formula & symmetry & system & theory & remark & result & experimental value \\
\hline
wurtzite-derived zinc silicon nitride & - & - & PBEsol & - & lattice parameter a 5.240 Å; lattice parameter b 6.241 Å; unit cell dimension c 5.029 Å; ρ$_{calc}$ 4.906 g/cm³; average nearest-neighbor distance 1.815 Å; average distance from Zn to its 4 nearest neighbors 2.037 Å & a = 5.246, b = 6.28, c = 5.022 Å (powder XRD, on the paper's own axes) \\
α-SnO & P4/nmm & sheet, 2 layers & PBE+D3 & - & E$_{vac}$ − E$_{CBM}$ 3.37 eV & SnO (P4/nmm): electron affinity = 3.8 eV (printed film about 4 nm thick, UPS) \\
α-lithium aluminium oxide & - & (11$\bar{2}$0) slab, 5.6 Å film & PBE+D3(BJ) & doubtful: it includes the strain energy of another functional's geometry & surface energy γ 2.69 J m-2 & - \\
TaNb$_2$N$_3$ & Cm & point defect Hf$_\text{Nb}$ (site 1 of 4), 1 in 12 & PBEsol & doubtful: it includes the strain energy of another functional's geometry & energy of substitution -0.41 eV & - \\
TiTaN & Cmmm & (100) slab, 7.0 Å film & PBEsol & doubtful: it includes the strain energy of another functional's geometry & surface energy γ 2.70 J m-2 & - \\
ZnBi & Pbca & (010) slab, 7.9 Å film & revPBE+D3(BJ) & - & E$_{vac}$ − E$_{CBM}$ 3.96 eV & - \\
C49 hafnium digermanide & - & (001) slab, 7.5 Å film & r2SCAN & - & workfunction 4.29 eV & - \\
AlInSc$_2$O$_6$ & R3 & - & PBEsol & - & mean atomic volume 11.0 A^3/atom & - \\
Ga$_8$AlInAs$_{10}$ & P$\bar{4}$ & - & PBEsol & - & effective mass of electrons 0.03 m_0 & - \\
CuAlSnO$_4$ & Imma & neutral point defect Sn$_\text{Al}$, 28-atom cell, from the pure elements & SevenNet-l3i5 (machine-learned potential) & doubtful: it relaxed to a cell whose proportions differ from the given one's by over 8% & formation energy 4.26 eV & - \\
Al$_2$PAs & Cm & - & PBE & - & lattice parameter a 6.876 Å; lattice parameter b 3.974 Å; unit cell dimension c 6.879 Å; ρ$_{calc}$ 2.995 g/cm³; average nearest-neighbor distance 2.410 Å; average distance from Al to its 4 nearest neighbors 2.433 Å & - \\
PtPdSi$_2$ & Pmn2$_1$ & (100) slab, 7.1 Å film & PBE & - & workfunction 4.77 eV & - \\
InGaMgO$_4$ & R3m & (11$\bar{2}$0) slab, 8.4 Å film & PBE & - & E$_{vac}$ − E$_{CBM}$ 4.12 eV & - \\
TaSiC$_2$ & P6$_3$mc & - & PBEsol & - & DOS near E$_F$ (about ±0.4 eV) 0.355 states/eV per atom & - \\
thenardite (Na2SO4) & Fddd & neutral O interstitial, 28-atom cell & HSE06@PBE & - & theoretical widest DOS gap near the Fermi level E$_F$ 5.867 eV; theoretical energy gap between occupied and unoccupied states 5.867 eV & - \\
YPbPS & P4/mmm & (110) slab, 11.5 Å film & optB88-vdW & doubtful: it includes the strain energy of another functional's geometry & surface energy γ 0.63 J m-2 & - \\
NbTaC$_2$ & P4/mmm & (110) slab, 9.0 Å film & PET-MAD-S 1.6 (machine-learned potential) & - & surface energy γ 1.45 J m-2 & - \\
WMoC & Pna2$_1$ & (010) slab, 6.1 Å film & optB88-vdW & doubtful: it includes the strain energy of another functional's geometry & surface energy γ 3.27 J m-2 & - \\
Ta2Si & - & (101) film, about 10 Å thick, with Pb for the outermost Si & LDA & - & DOS near E$_F$ (about ±0.2 eV) 0.750 states/eV per atom & - \\
alpha-TiPt & - & (100) slab, 6.9 Å film & PBE & - & DOS near E$_F$ (about ±0.2 eV) 1.254 states/eV per atom & - \\
CsRbClI & Cmm2 & - & PBEsol & - & frequency of the highest optical mode at Γ in the computed cell 109.2 1/cm & - \\
AgRh$_3$ & Pm$\bar{3}$m & - & PBEsol & - & frequency of the highest optical mode at Γ in the computed cell 230.1 1/cm; direction-averaged ω$_p$ 6.160 eV; direction-averaged ρλ 4.794 10⁻¹⁶ Ω m²; ΔH$_{mix}$ from the Fm$\bar{3}$m end members Rh and Ag 285.4 meV atom⁻¹; G$_H$ 97.89 GPa; modulus of elasticity (Hill average) 258.1 GPa & - \\
GeBiSbTe4 & - & 2D sheet & LDA & doubtful & E$_{vac}$ − E$_{CBM}$ 4.93 eV & - \\
PbFCl & Pmmn & neutral point defect V$_\text{Cl}$, under -2% of biaxial strain in the (100) plane, 24-atom cell & PBEsol & - & mean radial displacement of the defect's first coordination shell (positive outward) -0.013 Å; largest displacement of a host atom 0.046 Å & - \\
Cd$_5$HgSTe$_5$ & P1 & - & SevenNet-0 (machine-learned potential) & - & mean atomic volume 34.7 A^3/atom & - \\
Sc2SeTeS & - & 2D sheet & HSE06 & doubtful: it includes the strain energy of another functional's geometry & alloy formation energy referenced to the corresponding Sc$_2$SeTe$_2$ and Sc$_2$SeS$_2$ sheets 44.36 meV atom⁻¹ & - \\
Ti2GeO6 & C2 & - & LDA & doubtful: it includes the strain energy of another functional's geometry & E$_{form}$ -2.73 eV/atom & - \\
Sr$_2$AuC & Cmcm & (001) slab, 10.0 Å film & PBEsol & - & theoretical bandgap 0.00 eV & - \\
TiNiSi$_2$ & P4/mmm & vanadium replacing Ti, 1 in 8 & PBE & doubtful: it includes the strain energy of another functional's geometry & energy of substitution 0.68 eV & - \\
NaCdO$_2$ & R$\bar{3}$m & point defect Mn$_\text{Cd}$, 25% Mn & r2SCAN & doubtful & DOS near E$_F$ (about ±0.4 eV) 0.401 states/eV per atom; spin polarisation of the electronic states near the Fermi level 74.78 % & - \\
iridium(IV) oxide (IrO$_2$) & P4$_2$/mnm & point defect F$_\text{O}$, 1 in 16 & PBEsol & - & lattice parameter a 4.497 Å; unit cell dimension c 3.165 Å; average distance from the dopant site to its 3 nearest neighbors 2.072 Å; relative change in volume per atom 1.074 % & - \\
In$_2$PAs & P3m1 & point defect Se$_\text{P}$ (site 2 of 3), 1 in 9 & PBEsol & - & lattice parameter a 4.244 Å; unit cell dimension c 20.78 Å; average distance from the dopant site to its 4 nearest neighbors 2.740 Å; relative change in volume per atom 1.514 % & - \\